Simulation summary

[r2SCAN+D3(BJ)] ordered InSe0.5S0.5 (P3m1, trigonal): theoretical bandgap energy = 0.93 eV
[revPBE] AlSb: theoretical bandgap energy = 1.27 eV [experiment: band gap = 1.6 eV (300 K)]
[PBE+D3] LiAg2Cd (Fm-3m), (110) surface, 11.7 Å film: theoretical bandgap energy = 0.00 eV
[PBEsol] ordered In0.25Ga0.75P0.5Sb0.5 (Cm, monoclinic): theoretical bandgap energy = 0.00 eV
[LDA] ScNbSe4 (P2/m): theoretical bandgap energy = 0.00 eV
[optB86b-vdW] rock-salt CdO (001) surface, 4.7 Å slab: theoretical bandgap energy = 0.00 eV [experiment: bulk CdO (Fm-3m): band gap = 0.8 eV]
[r²SCAN] InGaO3 (0001) surface (R-3, rhombohedral), 14.3 Å slab: theoretical bandgap energy = 2.35 eV [experiment: bulk InGaO3 (β-Ga2O3 type, C2/m): band gap = 3.3 eV (approximate)]
[PBE0@PBE] ZnTe (110) surface, 13.1 Å slab: theoretical bandgap energy = 3.06 eV [experiment: bulk ZnTe (F-43m): band gap = 2.3 eV (300 K)]